Task: estimate the HSE06 result for intermetallic Ti₂VNb₂Cr₂ in C2/m.
Answer: heat of formation 0.4 eV per atom

Task: estimate the PBEsol result for double perovskite Ca₂CoTeO₆.
Answer: maximum site-projected spin moment 2.495 Bohr magnetons
Experimentally, it has an ordered moment of 2.37 μB (for Co, 2.2 K, neutron powder diffraction).

Task: estimate the HSE06 result for the (110) face of Heusler TiCu₂Al (film 8.4 angstroms in thickness).
Answer: DOS within ~0.2 eV of EF 0.422 states/eV per atom

Task: estimate the PBEsol result for a (010) surface slab of RbAg₂Cl₃ (rubidium silver chloride) (slab thickness of about 8 Å, indexed in the ordered cell, Ag atoms nearest the surface replaced with Na).
Answer: E_vac − E_VBM 5.4 eV

Q: What does SG4 give for Ca2Pd3AgAs4 in P-4m2?
A: The DOS within ~0.4 eV of EF is 0.349 states/eV per atom.

Q: What does r²SCAN give for InGaAl₄As₆ (indium gallium aluminum arsenide) in Cm?
A: The volume per atom is 24 Å³/atom.

Q: What does rev-vdW-DF2 give for In substituting for Ge (site 1 of 2) in Pd2Ge in P31m (1 in 9)?
A: The DOS within ~0.4 eV of EF is 0.284 states/eV per atom.

Q: What does PBEsol give for iridium incorporated on the ruthenium sublattice (14-fold site) in intermetallic CaNb₂Ru₃ in P4/mmm (1 in every 12 substituted)?
A: The DOS within ~0.4 eV of EF is 0.785 states/eV per atom.